First-principles data

formula; symmetry; method; formation energy [eV per atom]; experimental value
cesium zirconate; Cmce; r2SCAN+rVV10; -2.6; -
CuBe3 intermetallic; P-4m2; r²SCAN; -0.1; -
LiCu3I4; Pnma; HSE06+D3; -0.5; -
Ta3N5; Cmcm; r2SCAN+rVV10; -1.3; formation enthalpy = -1.101 eV/atom (powder, high-temperature oxide melt drop solution calorimetry)
vanadium rhenium silicide VReSi4; P6_422; r²SCAN; -0.4; -
calcium niobium carbide Ca6Nb10C15; Im-3m; r²SCAN; -0.3; -
magnesium cadmium tin selenide Mg6Cd24SnSe29; C2; HSEsol; -0.8; -
Cu2ZnSiO4; I-42d; HSE; -1.6; -
Be2GeSiP4; I-4; r²SCAN; -0.4; -
RbKAgSeCl; P4/nmm; r2SCAN+rVV10; -1.3; -
Cs4MgAl6F24; R-3m; r2SCAN+rVV10; -3.8; -
niobium silicide NbSi; Cmcm; r²SCAN; -0.6; -
beryllium zinc phosphide BeZnP4; P4_1; r²SCAN; -0.3; -
platinum telluride Pt4Te7; P3m1; r2SCAN+rVV10; -0.3; -
BaAgPoF; P4/nmm; r2SCAN+rVV10; -2.1; -
CuMg12BS14; P1; r2SCANh; -1.5; -
RbNaIn2Te4; P4/mcc; r2SCAN+rVV10; -0.8; -
copper iridium telluride CuIrTe4; P2_1/c; r2SCAN+rVV10; -0.2; -
K2Mo6Se3S3; P-6; r2SCAN+rVV10; -0.9; -
Mg4SnGe11Se24; P312; r2SCAN+rVV10; -0.5; -
ScTi6C3O6; P-31m; r²SCAN; -2.5; -
thorium zinc gallium silicide Th8Zn5Ga3Si10; Amm2; r²SCAN; -0.6; -
LiRh4InGa4 intermetallic; P4/m; r2SCAN+rVV10; -0.6; -
TiSi2P4; R3m; r²SCAN; -0.4; -
magnesium rhodium silver antimonide Mg2RhAgSb2; P-42m; r2SCAN+rVV10; -0.4; -
Zr26Pd27Sn27 intermetallic; F-43m; r²SCAN; -0.8; -
SnB2O5; P2_1/c; r²SCAN; -2.2; -
WMoO6; P-1; r2SCAN+U+rVV10; -2.0; -
YPd5Ag2Hg2; Cmmm; r²SCAN; -0.4; -
Zn3Ga4Ge6N14; P3; HSEsol; -0.4; -
ZrNb2C3; Immm; r²SCAN; -0.8; -
MnW18S35; P3m1; r2SCAN+rVV10; -0.9; -